Calculated properties

B1 AlN / HSE06 / calculated smallest direct gap 6.895 eV [experiment: AlN (F-43m): smallest direct gap 5.93 eV (film, spectroscopic ellipsometry)]
SnPtS4, sheet / WC / calculated smallest direct gap 1.823 eV
MgCd₂SeTe₂ (P3m1), -2.4% strain applied along the [1-100] axis / GW (G0W0 from PBE) / calculated smallest direct gap 1.530 eV
InGaSSe, sheet / PBE / calculated smallest direct gap 1.343 eV
GaN / PBEsol / calculated smallest direct gap 1.901 eV [experiment: band gap 3.4 eV (hexagonal)]
Li3Bi (P63/mmc), -2.4% uniaxial strain along [0001] / PBE / calculated smallest direct gap 0.973 eV
m-HfO₂ / PBEsol / calculated smallest direct gap 3.979 eV [experiment: smallest direct gap 5.61 eV (monoclinic, powder, 300 K, diffuse reflectance)]
MgO (Fm-3m), +3% biaxial strain in the (111) plane / GW (G0W0 from PBE) / calculated smallest direct gap 6.406 eV [experiment: unstrained MgO (Fm-3m): band gap 8.0 eV (probably optical gap)]
Li₄YNbN₄ (P2/m) / HSE03 / calculated smallest direct gap 1.722 eV
B1 PbTe / WC / calculated smallest direct gap 0.728 eV [experiment: smallest direct gap 0.32 eV (rocksalt, 300 K)]
InAl₃O₆ (R3), (0001) plane strained biaxially by +2% / HSE06@PBE / calculated smallest direct gap 5.150 eV
RbAlHf2S5O (Amm2) / HSE06@PBE / calculated smallest direct gap 2.416 eV
WMoO₆ (Imma) / HSE06@PBE / calculated smallest direct gap 1.838 eV
PbHgSSe (P6₃mc) / HSE06@PBE / calculated smallest direct gap 1.368 eV
BaPbZr₂O₆ (Cmmm) / r²SCAN / calculated smallest direct gap 3.817 eV
KSb₂ (C2/m) / TPSS / calculated smallest direct gap 0.779 eV
TiGe3O8 (Pmmm) / HSE06 / calculated smallest direct gap 2.833 eV
HgMgSeTe (Pmm2) / LDA / calculated smallest direct gap 0.206 eV
gamma-Si₃N₄, (001) plane strained biaxially by +1% / HSE06@PBE / calculated smallest direct gap 4.470 eV [experiment: unstrained Si3N4 (Fd-3m): band gap 4.85 eV (powder, soft X-ray emission and absorption)]
Sr₂TiSnO₆ (I4/m), +3% strain applied along the [001] axis / HSE06 / calculated smallest direct gap 4.294 eV
In3AlP2As2 (Cm), +4.5% biaxial strain in the (100) plane / LDA / calculated smallest direct gap 0.246 eV
SnSSe (P2/m), +1% uniaxial strain along [001] / B3LYP / calculated smallest direct gap 2.124 eV
Sr2NBr (R-3m) / HSE06@PBE / calculated smallest direct gap 2.970 eV
Cu2S (P43212), -1% uniaxial strain along [110] / r²SCAN / calculated smallest direct gap 1.111 eV [experiment: Cu2S (γ): smallest direct gap 1.83 eV (film, 300 K, transmission and reflection)]
GaAl₂N₃ (P-3m1), (10-10) plane strained biaxially by +1.2% / HSE06@PBE / calculated smallest direct gap 5.187 eV [experiment: GaAl2N3 (alloy, P63mc): band gap 4.87 eV (film, optical transmittance and reflectance)]
CdTe (P6₂22) / GW (G0W0 from PBE) (remark: doubtful: the step to a band edge, which was taken from another method's bands, may not hold here) / calculated smallest direct gap 0.724 eV [experiment: CdTe (zinc blende, F-43m): band gap 1.5 eV]
layered hexagonal ScN / HSE06 / calculated smallest direct gap 2.328 eV [experiment: ScN (rock-salt, Fm-3m): smallest direct gap 2.1 eV]
In₃AlP₃As (P3m1) / HSE06 / calculated smallest direct gap 1.283 eV
AgAuS (Cmcm) / r²SCAN0 (remark: doubtful: the k-mesh, or the interpolation on it, may be too coarse) / calculated smallest direct gap 2.162 eV
cubic LaAlO₃ (Pm-3m) / RPBE+D3 / calculated smallest direct gap 3.695 eV [experiment: LaAlO3 (R-3c): band gap 5.6 eV (single crystal, optical measurement)]
CaCdSi₂O₆ (C2/c), constrained to the CaZnSi₂O₆ lattice / PBE0@PBE / calculated smallest direct gap 6.905 eV
Ga₃AlAs₄ (I-42m), +1% strain applied along the [100] axis / HSE06@PBE / calculated smallest direct gap 1.431 eV [experiment: Ga0.75Al0.25As (alloy, F-43m): band gap 1.81 eV (film, 300 K, direct, reflectivity)]